| Crystal | Space group | Method | Remark | Result | expt. |
|---|---|---|---|---|---|
| Gd2CrS4 | I-42d | GGA-PBE | - | maximum on-site magnetic moment 6.81 μ_B; magnetization 0.67 T; FM stabilisation energy against the most favourable competing order -37 meV per magnetic atom | - |
| Mn2Ga5 | P4/mbm | r²SCAN | the magnetic order is undecided | maximum on-site magnetic moment 2.87 μ_B; magnetization 0.58 T; magnitude of the spin polarization at the Fermi level 27 %; FM stabilisation energy against the most favourable competing order 1 meV per magnetic atom | ordered moment 1.777 μB (for Mn, neutron diffraction), saturation moment per atom 0.3871 μB (magnetisation measurement) |
| manganese(II) chloride | Pnnm | r2SCAN+U | - | maximum on-site magnetic moment 4.49 μ_B; magnetization 0.00 T; FM stabilisation energy against the most favourable competing order -29 meV per magnetic atom | - |
| Y3Mn2As2F7 | Immm | r2SCAN+U | - | maximum on-site magnetic moment 4.20 μ_B; magnetization 0.00 T; FM stabilisation energy against the most favourable competing order -332 meV per magnetic atom | - |
| CuNiMnO4 | Imma | r2SCAN+U | - | maximum on-site magnetic moment 2.75 μ_B; magnetization 0.66 T; magnitude of the spin polarization at the Fermi level 100 %; FM stabilisation energy against the most favourable competing order 9 meV per magnetic atom | - |
| FeRuOsGa | F-43m | r²SCAN | - | maximum on-site magnetic moment 3.04 μ_B; magnetization 0.00 T; magnitude of the spin polarization at the Fermi level 0.0 %; FM stabilisation energy against the most favourable competing order -34.3 meV per magnetic atom | - |
| Eu(OH)2·H2O | Pmc2_1 | r²SCAN | the magnetic order is undecided | maximum on-site magnetic moment 6.78 μ_B; magnetization 1.10 T; magnitude of the spin polarization at the Fermi level 90 %; FM stabilisation energy against the most favourable competing order 1 meV per magnetic atom | - |
| Ba2MnIrO6 | P-3m1 | r2SCAN+U | - | maximum on-site magnetic moment 2.58 μ_B; magnetization 0.00 T; FM stabilisation energy against the most favourable competing order -4 meV per magnetic atom | - |
| Cu2VO4 | I4_1/amd | r²SCAN | - | maximum on-site magnetic moment 0.41 μ_B; magnetization 0.15 T; magnitude of the spin polarization at the Fermi level 100 %; FM stabilisation energy against the most favourable competing order 7 meV per magnetic atom | - |
| Mn2Ni2Zn | I4mm | r²SCAN | - | maximum on-site magnetic moment 3.83 μ_B; magnetization 1.71 T; magnitude of the spin polarization at the Fermi level 47 %; FM stabilisation energy against the most favourable competing order 8 meV per magnetic atom | - |
| Dy2NiO4 | Pbam | r2SCAN+U | 4f moments left out | maximum on-site magnetic moment 1.67 μ_B; magnetization 0.00 T; FM stabilisation energy against the most favourable competing order -1.4 meV per magnetic atom | - |
| AcScSb | I4/mmm | r2SCAN+rVV10 | - | maximum on-site magnetic moment 0.56 μ_B; magnetization 0.07 T; magnitude of the spin polarization at the Fermi level 23 %; FM stabilisation energy against the most favourable competing order -8 meV per magnetic atom | - |
| Co(NH3)(NH2)Cl | P1 | r2SCAN+rVV10 | - | maximum on-site magnetic moment 2.35 μ_B; magnetization 0.00 T; FM stabilisation energy against the most favourable competing order -85 meV per magnetic atom | - |
| CrVMoO6 | C2/m | r²SCAN | the magnetic order is undecided | maximum on-site magnetic moment 2.33 μ_B; magnetization 0.13 T; FM stabilisation energy against the most favourable competing order -4 meV per magnetic atom | - |
| CoAuF8 | C2/m | r2SCAN+U | - | maximum on-site magnetic moment 2.87 μ_B; magnetization 0.00 T; FM stabilisation energy against the most favourable competing order -2 meV per magnetic atom | - |
| Zn2Al3CrO8 | R-3m | r2SCAN+U | - | maximum on-site magnetic moment 2.45 μ_B; magnetization 0.00 T; FM stabilisation energy against the most favourable competing order -2 meV per magnetic atom | - |
| CrGe2O6 | Pmn2_1 | r2SCAN+U | the magnetic order is undecided | maximum on-site magnetic moment 1.89 μ_B; magnetization 0.28 T; magnitude of the spin polarization at the Fermi level 100 %; FM stabilisation energy against the most favourable competing order 0.0 meV per magnetic atom | - |
| Mn3Ge | I4mm | r²SCAN | - | maximum on-site magnetic moment 3.49 μ_B; magnitude of the spin polarization at the Fermi level 0.0 % | Mn3Ge (hexagonal, breathing kagome, P63/mmc): ordered moment 2.2 μB (for Mn, 10 K, polarized neutron diffraction) |
| MnNi6BeTe | Amm2 | r2SCAN+rVV10 | the magnetic order is undecided | maximum on-site magnetic moment 3.59 μ_B; magnetization 0.65 T; magnitude of the spin polarization at the Fermi level 48 %; FM stabilisation energy against the most favourable competing order 0.0 meV per magnetic atom | - |
| VO(OH)2 | C2/c | r2SCAN+U | the magnetic order is undecided | maximum on-site magnetic moment 0.74 μ_B; magnetization 0.23 T; FM stabilisation energy against the most favourable competing order 0.0 meV per magnetic atom | - |
| SrMnO3 | Pm-3m | r²SCAN | - | maximum on-site magnetic moment 2.39 μ_B; magnetization 0.00 T; FM stabilisation energy against the most favourable competing order -107 meV per magnetic atom | ordered moment 2.6 μB (cubic, for Mn, 77 K) |
| K2Ni(SeO3)2 | R-3m | r²SCAN | - | maximum on-site magnetic moment 1.67 μ_B; magnetization 0.00 T; FM stabilisation energy against the most favourable competing order -11 meV per magnetic atom | - |
| technetium hexafluoride | R-3m | r2SCAN+rVV10 | - | maximum on-site magnetic moment 0.52 μ_B; magnetization 0.00 T; FM stabilisation energy against the most favourable competing order -1 meV per magnetic atom | - |
| ThMn12-type YFe12 | I4/mmm | r²SCAN | - | maximum on-site magnetic moment 2.88 μ_B; magnetization 2.07 T; magnitude of the spin polarization at the Fermi level 57 %; FM stabilisation energy against the most favourable competing order 192 meV per magnetic atom | - |